Calculated properties

ZnO in F-43m by DFT-r2SCAN (remark: without LO-TO splitting) -> highest zone-center phonon frequency 390 cm-1; vs experimental value: ZnO (P63mc): highest zone-centre phonon 551.7 cm⁻¹ (single crystal, 10 K, inelastic neutron scattering)
MgZnS₂ in Pna2₁ by B3LYP (remark: without LO-TO splitting) -> highest zone-center phonon frequency 349 cm-1